First-principles data

- Th3As4 (Pnma): hybrid DFT (HSE06) calculated electronic band gap 0.00 eV [measured: Th3As4 (I-43d): band gap 0.43 eV (experimental value quoted from the Gmelin handbook)]
- GaOF (Pmmn): G0W0@r²SCAN (with r²SCAN's spin-orbit coupling added) calculated Eg^dir (G0W0+SOC) 5.80 eV, calculated minimum direct gap minus fundamental gap from G0W0 with spin-orbit coupling 0.00 eV
- TiO(SO4) (Pnma): hybrid DFT (HSE06) volume 13.7 Å³ per atom [measured: volume 12.95 Å³/atom (298 K, diffraction)]
- GaVSiO5 (Pnma): hybrid DFT (HSE06) volume 11.5 Å³ per atom